Simulation summary

Q: What does AM05 give for Zn2SSe (P3m1) (-1.2% biaxial strain in the (0001) plane)?
A: The computed lowest direct bandgap is 1.490 eV.

Task: estimate the B3LYP result for zinc-blende GaAs (F-43m).
Answer: computed lowest direct bandgap 1.492 eV
In the lab, GaAs (F-43m) shows a band gap of 1.42 eV (cubic, direct).

Q: What does SCAN give for a sheet of ordered InTe0.5Se0.5 (+2% biaxial strain in its plane)?
A: The computed lowest direct bandgap is 1.502 eV.

Q: What does PBE0 give for HgAl2S4 (I-4) (at 2 GPa)?
A: The computed lowest direct bandgap is 4.096 eV.

Q: What does HSE06 give for hexagonal LaBr3 (P63/m)?
A: The computed lowest direct bandgap is 4.562 eV.
When it is measured, the optical gap is 5.4 eV (10 K, synchrotron luminescence excitation spectra).

Q: What does HSE06 give for beta-Si3N4 (+4.5% uniaxial strain along [11-20])?
A: The computed lowest direct bandgap is 5.725 eV.
In experiments on unstrained Si3N4 (c (cubic), Fd-3m), the band gap is 4.8 eV.

Q: What does PW91 give for BiGaS3 (R3c)?
A: The computed lowest direct bandgap is 0.941 eV.

Q: What does PBEsol give for a sheet of GeBiSbTe4 (+3% biaxial strain in its plane) (remark: doubtful: the gap is so narrow that the bands may be crossed or inverted)?
A: The computed lowest direct bandgap is 0.418 eV.

Task: estimate the PBE+D3(BJ) result for Mo2Se3Te (P3m1).
Answer: computed lowest direct bandgap 1.111 eV
In the lab, Mo2Se3Te (alloy, P63/mmc) shows an optical gap of 1.42 eV (1 layer, photoluminescence peak).

Q: What does PBE give for ordered Cd0.75Zn0.25S0.5Se0.5 (Pm)?
A: The computed lowest direct bandgap is 0.874 eV.

Q: What does PBEsol give for AgBiO2 (P4mm) (remark: doubtful: the gap is so narrow that the bands may be crossed or inverted)?
A: The computed lowest direct bandgap is 0.639 eV.

Task: estimate the HSE06@PBE result for CaCO3 (Pnma) (on the lattice of PbCO3).
Answer: computed lowest direct bandgap 6.143 eV